| compound | symmetry | theory | max. dissolved or volatilized atom fraction (O and H not counted, pH 14, E = 0.6 to 1.5 V) [%] | volume ratio of oxygen-containing solid products to the parent phase at its least stable potential between 0.6 and 1.5 V at pH 14 | maximum Pourbaix decomposition energy at pH 14 from 0.6 to 1.5 V [eV per atom] |
|---|---|---|---|---|---|
| 4H-SrMnO3 | P63/mmc | a Pourbaix diagram (r2SCAN+U, with tabulated energies of ions and oxides) | 100 | 0.0 | 0.14 |
| Cu2Mn3O8 | C2/m | a Pourbaix diagram (r2SCAN+U, with tabulated energies of ions and oxides) | 100 | 0.0 | 0.17 |
| ilmenite-type NiMnO3 | - | a Pourbaix diagram (r2SCAN+U, with tabulated energies of ions and oxides) | 50 | 0.7 | 0.14 |
| BaNi3FeO8 | C2/m | a Pourbaix diagram (r2SCAN+U, with tabulated energies of ions and oxides) | 70 | 0.2 | 0.31 |